Calculated properties

According to BLYP, CsRbK2ZnAs2 [R3m] has a hole mass (harmonic mean over directions) of 1.473 m_e.
According to RS-DDH, K2TiTeO6 [Fm-3m] (on the lattice of K2HfTeO6) has a calculated smallest direct gap of 2.651 eV.
At the r2SCAN level, Al5InAs6 [P-31m] (-1% uniaxial strain along [1-100]) shows a mean transverse strain of 0.303 %.
According to r2SCAN, V2MoO8 [Cmm2] (-1% uniaxial strain along [100]) has a lowest optical phonon at the zone centre (negative if imaginary) of -98.88 cm⁻¹, a mean electronic relative permittivity of 5.571 and a long-wavelength refractive index (mean over directions) of 2.360.
At the HSE06 level, TaIrAu [Imm2] shows a lowest optical phonon at the zone centre (negative if imaginary) of 96.07 cm⁻¹.
According to WC, Na2ZnSiS2Se2 [Fmm2] (+2.4% biaxial strain in the (010) plane, other dimensions held) has an energy relative to the unstrained cell of 8.216 meV/atom and a mean in-plane stress, positive in tension of 2.197 GPa.
According to r2SCAN, Li7O2Cl3 [I4/mmm] (at 6 GPa) has a calculated band gap of 6.09 eV.
At the mBEEF level, WO2 [Fm-3m] (at 10 GPa) shows a volume of 9.5 Å³ per atom. In the lab, WO2 (P21/c) at ambient pressure shows a volume of 11.09 Å³/atom (diffraction).
According to r2SCAN, La3FeBi [R3m] (+1% biaxial strain in the (0001) plane) (remark: without LO-TO splitting) has a top optical phonon of 132 cm⁻¹.
At the HSE06 level, SrHfO3 [R-3c] shows a volume of 13.6 Å³ per atom.
According to HSE06, PdAu2Sn4 [R-3m] (remark: without LO-TO splitting) has a top optical phonon of 174 cm⁻¹.
At the r2SCAN level, CaPtPb2O6 [Cmmm] (at 2.5 GPa) shows a volume of 13.9 Å³ per atom.